Calculated properties

## Ni3 Pd1 Si4 (No. 38)
optPBE-vdW results
volume: 13 Å³ per atom

## Cu1 Ge2 Pd1 Sc1 (No. 119)
PBEsol results
remark: without LO-TO splitting
highest Γ-point phonon frequency: 307 cm⁻¹

## Ga1 In3 S2 Se2 (No. 160)
PBEsol+D3 results
volume: 25 Å³ per atom

## Au1 Rh2 Zr1 (No. 123)
HSE12s results
calculated band-gap energy: 0.0 eV

## As1 Mg1 Pt1 (No. 216)
PET-OMat-S (machine-learned potential) results
remark: without LO-TO splitting
highest Γ-point phonon frequency: 248 cm⁻¹

## Zr4AgSnC2 (P-6m2)
r2SCAN results
calculated band-gap energy: 0.0 eV

## PdSe$_{2}$ (palladium diselenide) (No. 14), P = 2 GPa
PBEsol results
volume: 20 Å³ per atom
experimental value: PdSe2 (Pbca) at ambient pressure: volume 21.20 Å³/atom (diffraction)

## CaCdZn3Se5 (Imm2)
AM05 results
formation energy from the elements: -0.8 eV/atom